Calculated properties

r2SCAN+rVV10 gives InIrO$_{4}$(110) (P2/c) a vacuum work function of 6.6 eV.
DD-RSH-CAM, as a correction to r2SCAN+rVV10 gives ordered Hg$_{0.25}$Cd$_{0.75}$Se(110) (P$\bar{4}$3m) a depth of the valence band maximum below the vacuum level from DD-RSH-CAM of 6.33 eV and an electron affinity χ calculated with DD-RSH-CAM of 4.83 eV.
r2SCAN+rVV10 gives K$_{4}$CaBr$_{6}$ (R$\bar{3}$c) a rigidity modulus of 9 GPa and a tensile modulus of 24 GPa.
r²SCAN predicts that ScHfRu$_{2}$ (Fm$\bar{3}$m) has a magnetic moment per atom of 0.0 μB/atom.
HSE06 gives AgZn$_{2}$BO$_{4}$ (I$\bar{4}$2m) a theoretical bandgap of 2.1 eV.
r²SCAN gives Li$_{7}$Mg$_{6}$ (R$\bar{3}$m) a density ρ of 1.23 g/cc, an energy above the lowest-energy combination of other phases of 34 meV per atom, a cohesive energy E$_{c}$ of 1.65 eV atom⁻¹ and a DOS at E$_{F}$ of 0.39 per eV per atom.
r2SCAN+rVV10 predicts that Ga$_{2}$AlN$_{3}$ (Cmc2$_{1}$) has a rigidity modulus of 119 GPa and a tensile modulus of 300 GPa.
a fit to the RPA's screening (on r2SCAN's bands) predicts that Zn$_{3}$(AsO$_{4}$)$_{2}$ (P2$_{1}$/c) has a screening parameter of 1.37 Å⁻¹.
the study of a defect (r2SCAN, against HSE06's band edges) predicts that interstitial F in CuGe12Si16P3 (P1) has a mid-gap defect formation energy in the most favourable chemical-potential limit of 1.71 eV and an energy to form the interstitial from its elemental reservoir at a mid-gap Fermi level of -2.51 eV.
r²SCAN predicts that Cl$_\text{i}$ in Zr$_{5}$Al$_{3}$N (P6$_{3}$/mcm) (remark: in a cell of 18 atoms) has a Cl binding energy (one added atom) of 0.15 eV and a partial atomic volume of a single added Cl atom of 17.8 Å3.
r²SCAN predicts that LuYO$_{2}$F$_{2}$(11$\bar{2}$0) (R3m) has a surface energy σ of 1.3 J m-2.
Measurements on NaGaO2 (Pna21) find a volume of 13.12 Å³/atom (diffraction). HSE06 predicts that NaGaO$_{2}$ (R$\bar{3}$m) has a mean atomic volume of 10 Å³/atom.
r²SCAN predicts that the (001) surface of Li3Sr2Sn5 (Ibam) has a surface energy σ of 0.6 J m-2.
r²SCAN predicts that Cl$_\text{i}$ in Hf$_{3}$Si (P4$_{2}$/n) has a Cl binding energy (one added atom) of 0.54 eV, a partial atomic volume of a single added Cl atom of 13.9 Å3 and a Cl-induced change in net cell magnetic moment (one atom added) of 0.00 Bohr magnetons.
G0W0@r2SCAN (with r2SCAN's spin-orbit coupling added) predicts that Zn$_{2}$Si$_{2}$SbAs$_{3}$ (C2) has a theoretical min. direct gap (G0W0, incl. SOC) of 1.43 eV and a theoretical difference between the direct and fundamental band gaps (G0W0+SOC) of 0.00 eV.
r²SCAN gives HfRh3Ge2 (P63/mmc) a magnetic moment per atom of 0.0 μB/atom.
r2SCAN+rVV10 predicts that Th$_{2}$OsSi$_{2}$ (C2/m) has an E$_{surf}$ for the lowest-energy termination of the most easily formed face of 1.28 J m-2.
r²SCAN predicts that a dilute P impurity in cubic ZrC has a P solution energy E$_{sol}$ of -1.37 eV, an enthalpy of solution of P at saturation of 1.03 eV and a relaxation volume of the P solute of 10.6 Å3.
HSE06 predicts that Mg2CdWO6 (magnesium cadmium tungsten oxide) (R3, rhombohedral) has a theoretical bandgap of 4.3 eV.
r²SCAN predicts that NiAuIn2 (P-3m1) has an E$_{form}$ of -0.2 eV atom⁻¹.
r²SCAN gives Hf$_{3}$Al$_{2}$N (P4$_{1}$32) an E$_{form}$ of -0.9 eV atom⁻¹.
the study of adsorption in HSE06 (starting from r2SCAN's structures) predicts that Mg$_{2}$ZnO$_{3}$(110) (Cmc2$_{1}$) (remark: at this coverage) has a hydrogen adsorption energy calculated with the HSE06 hybrid functional of 0.784 eV.
r²SCAN predicts that Co$_{2}$RuSn (Fm$\bar{3}$m) has a highest magnetic moment on any atom of 1.76 Bohr magnetons, a μ_0M_s of 1.06 T, a spin polarization ratio at the Fermi energy (absolute value) of 37 % and an energy advantage of parallel spin alignment over the best alternative arrangement of 107 meV per magnetic atom.
r²SCAN predicts that Y$_{7}$Sc$_{24}$NbO$_{48}$ (R$\bar{3}$) (remark: the magnetic order is undecided) has a highest magnetic moment on any atom of 0.91 Bohr magnetons, a μ_0M_s of 0.02 T and an energy advantage of parallel spin alignment over the best alternative arrangement of 0.0 meV per magnetic atom.